Simulation summary

HgTa2O6 (Imm2)
functional: GAM
heat of formation: -1.85 eV per atom

HfMg2GeSe6 (R3)
functional: HSE06
atomic volume: 23.4 Å^3/atom

TaAu3SSe3 (R3m)
functional: DD-r2SCANH
calculated band gap: 1.41 eV

TlMgSbCl6 (P312)
functional: r²SCAN
heat of formation: -1.43 eV per atom

Nb4TiTaSi4 (P4/m)
functional: r²SCAN
density of states within about 0.4 eV of the Fermi energy: 0.471 states/eV per atom

Sn3ZrS7Se (P3m1), [11-20]–[1-100] shear strain: +1.12%
functional: HSE06+D3(BJ)
remark: without LO-TO splitting
highest optical phonon frequency at Γ: 373 cm^-1

GaAl2InPSb3 (Cm)
functional: PET-OMat-S (machine-learned potential)
bulk modulus B0: 50 GPa

AlGa2N2P (Cm)
functional: PBEsol
heat of formation: -0.59 eV per atom

Ba3SiS4O (R3m)
functional: PBEsol
heat of formation: -1.97 eV per atom

1T-HfS2 (P-3m1), ε_[11-20] = +0.75%, uniaxial
functional: r2SCAN+D3(BJ)
average Poisson strain: -0.135 %

In2Na2OSe3 (C2)
functional: r²SCAN
remark: without LO-TO splitting
highest optical phonon frequency at Γ: 529 cm^-1

AlBN2 (Pmn2_1), +2% biaxial strain parallel to (100)
functional: r²SCAN
longest N–X distance (X = first-shell neighbor): 1.904 Å
perpendicular strain ε⊥ along the (100) normal: -0.887 %

HfSn2SiO6 (R3), -1% biaxial strain parallel to (0001)
functional: G0W0+BSE
optical gap (lowest bright exciton): 4.410 eV
n at 589 nm including e–h interaction: 2.165

Nb2CSe2 (C2/m)
functional: LDA
density of states within about 0.4 eV of the Fermi energy: 0.251 states/eV per atom

MoZr2HfN4 (P2/m)
functional: PET-OMat-S (machine-learned potential)
heat of formation: -1.42 eV per atom

ZnCdMg2Te4 (P-4m2), pressure: 3 GPa
functional: LDA
atomic volume: 29.3 Å^3/atom

La2CP3 (Imm2)
functional: PBEsol
lowest optical-branch frequency at the BZ center (negative for an imaginary mode): -246.1 cm^-1

CuAg2Pt3 (P-3m1), ε_[11-20] = +1%, uniaxial
functional: r²SCAN
density of states within about 0.2 eV of the Fermi energy: 0.397 states/eV per atom
E(ε) − E(0): 1.046 meV atom⁻¹
uniaxial stress σ (positive in tension): 2.150 GPa

Sr2TeBrCl (P3m1)
functional: PET-OMat-S+D3(BJ) (machine-learned potential)
atomic volume: 33.3 Å^3/atom

Zn3CdMg2O6 (P3m1)
functional: r²SCAN
static dielectric constant ε0: 18.1

Na4K4SOSe2 (I4mm)
functional: AM05
atomic volume: 25.9 Å^3/atom

Mo3Ge (P4/mmm)
functional: optPBE-vdW
calculated band gap: 0.00 eV
expt.: Mo3Ge (Pm-3n): band gap = 0 eV (a metal, no gap)

Pt2NiCo6Ti3 (C2/m)
functional: AM05
magnetic moment per atom: 0.45 Bohr magnetons per atom

AlB2N2P (I-4m2), at 10 GPa
functional: r²SCAN
remark: doubtful
lattice thermal conductivity parallel to c (300 K): 75.78 W/m-K

CaYPd4Zn2 (P-6m2)
functional: SCAN
remark: doubtful: it includes the strain energy of another functional's geometry
heat of formation: -0.75 eV per atom

hexagonal-diamond Ge (P63/mmc), +1.5% shear strain between [0001] and [11-20]
functional: GFN1-xTB (tight binding)
remark: without LO-TO splitting
highest optical phonon frequency at Γ: 232 cm^-1
expt.: unstrained Ge (4-layer polytype, P63/mmc): highest zone-centre phonon = 299 cm⁻¹ (powder, Raman)

BaO2 (Pa-3)
functional: HSE06
calculated lowest direct band-gap energy E_dir: 4.413 eV

Sr2CuSi (R3m)
functional: PBEsol
resistivity ρ at 300 K: 52.1 μΩ·cm

Mo2WS5Te (Cm)
functional: r2SCAN+D3(BJ)
heat of formation: -0.89 eV per atom

SiO2 (C2), +0.75% uniaxial strain along [100]
functional: HSE06+BSE
ground-state direct-exciton binding energy: 1.600 eV
n at 589 nm including e–h interaction: 1.494
expt.: unstrained SiO2 (quartz, P3121): refractive index = 1.544 (optical frequencies); unstrained SiO2 (α-quartz, P3121): exciton binding energy = 0.6 eV (single crystal, approximate, absorption edge minus first exciton peak)

SnPb2SSe2 (P-3m1)
functional: vdW-DF2
heat of formation: -0.74 eV per atom

InAl2AsPSb (C2)
functional: optB88-vdW
remark: doubtful: it includes the strain energy of another functional's geometry
heat of formation: -0.36 eV per atom